Within HSEsol, BaCu2S2 (space group I4/mmm) (+3% biaxial strain in the (001) plane) is found to have a calculated minimum direct band gap of 0.963 eV. Measurements on unstrained BaCu2S2 (α, Pnma) find a band gap of 2.3 eV. antifluorite Li<sub>2</sub>Se (P = 2 GPa) was studied in HSEsol, where its calculated minimum direct band gap equals 4.553 eV. Within LDA, GaAl<sub>2</sub>P<sub>2</sub>As (space group No. 156) (+3% (0001) biaxial strain) is found to have a calculated minimum direct band gap of 0.987 eV. rocksalt CsF was studied in GGA-PBEsol, where its calculated minimum direct band gap equals 5.613 eV. BaAlGeH (space group No. 156) was studied in GGA-PBE, where its calculated minimum direct band gap equals 1.212 eV. YAlN<sub>2</sub> (space group No. 156) (with the lattice vectors of InAlN<sub>2</sub>) was studied in HSE06@PBE, where its calculated minimum direct band gap equals 3.892 eV. Within mBJ, xenotime YPO<sub>4</sub> is found to have a calculated minimum direct band gap of 7.698 eV. Experimentally, it has a band gap of 8.1 eV. Within GW (G₀W₀@PBE), 3C-SiC is found to have a calculated minimum direct band gap of 5.621 eV. As measured, SiC (F-43m) has a smallest direct gap of 6.0 eV (cubic, 300 K). BN (space group No. 187) was studied in GW (G₀W₀@PBE), where its calculated minimum direct band gap equals 6.125 eV. Experimentally, BN (hexagonal (layered), P63/mmc) has a smallest direct gap of 6.42 eV (film, 300 K, photocurrent excitation spectroscopy). ordered Si<sub>0.5</sub>Sn<sub>0.5</sub> (space group No. 187) was studied in r²SCAN, where its calculated minimum direct band gap equals 0.394 eV. ScYGaN3 (space group P3m1) was studied in HSE06, where its calculated minimum direct band gap equals 2.956 eV. Within HSE06@PBE, La<sub>2</sub>O<sub>2</sub>Se (space group No. 164) (uniaxially strained by +2.25% along [0001]) is found to have a calculated minimum direct band gap of 3.784 eV.